[r2SCAN] Cu2GeSe3 in #43, at 6 GPa: electronic density of states near the Fermi level (within about 0.4 eV) = 0.088 states/eV per atom
[PBEsol] RhNiCu2Al4 in #71: electronic density of states near the Fermi level (within about 0.4 eV) = 0.302 states/eV per atom, G_VRH = 70.64 GPa, VRH Young's modulus = 184.9 GPa, maximum phonon frequency at Γ (simulation cell) = 379.0 cm⁻¹, total energy with respect to the Amm2-ordered phase = 3.556 meV atom⁻¹, VRH Poisson's ratio = 0.309
[r2SCAN] MgCu7S5Se3 in #156, +1.5% biaxial strain in the (0001) plane, other dimensions held: electronic density of states near the Fermi level (within about 0.4 eV) = 0.786 states/eV per atom, E(ε) − E(0) = 4.028 meV atom⁻¹, average in-plane stress (tensile positive) = 2.399 GPa
[LDA] Au8Sn3 in #12: electronic density of states near the Fermi level (within about 0.4 eV) = 0.328 states/eV per atom
[r2SCAN] Mg6Pd8PbAs in P2/m: electronic density of states near the Fermi level (within about 0.4 eV) = 0.356 states/eV per atom
[rVV10] C12H8Br2AuN4 in #2, at 5 GPa (remark: doubtful: the average over energy may be far from the value at the Fermi level itself, and can even change the other way): electronic density of states near the Fermi level (within about 0.4 eV) = 0.104 states/eV per atom
[PBEsol] TiAg6Al5 in Cmmm: electronic density of states near the Fermi level (within about 0.4 eV) = 0.447 states/eV per atom
[SCAN+rVV10] Ta3FeCo7Sn in #160, at 6 GPa: electronic density of states near the Fermi level (within about 0.4 eV) = 1.008 states/eV per atom, spin polarization P close to the Fermi level = -17.55 %, max. atomic spin moment m_s = 2.030 μ_B
[HSE06] Lu3TiO in #221: electronic density of states near the Fermi level (within about 0.4 eV) = 0.562 states/eV per atom, spin polarization P close to the Fermi level = -34.32 %, max. atomic spin moment m_s = 1.872 μ_B
[LDA] UPb3 in #123: electronic density of states near the Fermi level (within about 0.4 eV) = 1.957 states/eV per atom, max. atomic spin moment m_s = 2.185 μ_B; vs experiment: UPb3 (Pm-3m): ordered moment 1.7 μB (polycrystal, for U, 4.2 K, powder neutron diffraction)
[r2SCAN] Ti6W5Al in #71: electronic density of states near the Fermi level (within about 0.4 eV) = 1.072 states/eV per atom
[BEEF-vdW] Magnéli phase Ti9O17, -1% biaxial strain in the (010) plane: electronic density of states near the Fermi level (within about 0.4 eV) = 0.526 states/eV per atom